DFT results

HSE06 run on KPCO (R3m) finished: theoretical bandgap energy = 4.29 eV
GW (G0W0 from PBE) run on orthorhombic germanium monosulfide (Pnma), +1% (100) biaxial strain finished: theoretical bandgap energy = 1.67 eV [experiment: unstrained GeS (Pnma): band gap 1.8 eV (300 K)]
HSE06 run on SiO2 (I41/amd) finished: theoretical bandgap energy = 7.82 eV [experiment: SiO2 (hexagonal, P3121): band gap 8.9 eV (direct)]
PBE run on LaScSi₂O₇ (C2), +1.6% (010) biaxial strain finished: theoretical bandgap energy = 4.47 eV
GW (G0W0 from PBEsol) run on InAlP₂ (P3m1), lattice fixed to that of GaAlP₂ finished: theoretical bandgap energy = 2.05 eV [experiment: In0.5Al0.5P (zincblende random alloy, F-43m): smallest direct gap 2.6 eV (film, low-temperature optical absorption)]
HSEsol run on ZrPtS₂Se₂ (Pm) finished: theoretical bandgap energy = 0.83 eV
PBE run on WTeReS₉ (P3m1) finished: theoretical bandgap energy = 0.00 eV
r²SCAN run on HfSn₃S₅Se₃ (Pm) (remark: doubtful: so small a gap may close between the k-points) finished: theoretical bandgap energy = 0.04 eV
HSE06+D3(BJ) run on Zn₃InAlO₆ (R3m), -1% uniaxial deformation along [0001] finished: theoretical bandgap energy = 3.14 eV
PBEsol run on Mg₆S₃Te₂Se (P31m) finished: theoretical bandgap energy = 1.83 eV
PBEsol run on LiMgPt₄ (P6̄), +1.2% (0001) biaxial strain finished: theoretical bandgap energy = 0.00 eV
PBE run on SnGeO₄ (Cc) finished: theoretical bandgap energy = 2.57 eV
LDA run on Sc₂InGaO₆ (R3̄), R3̄-ordered, unlike-pair fraction 100% finished: theoretical bandgap energy = 3.71 eV
LDA run on GeSSe, 2D form, lattice fixed to that of SnSSe finished: theoretical bandgap energy = 0.25 eV
PBEsol run on W₃Mo₅ (C2/m) finished: theoretical bandgap energy = 0.00 eV
HSE06@PBE run on SnZnSeTe (R3m) finished: theoretical bandgap energy = 0.69 eV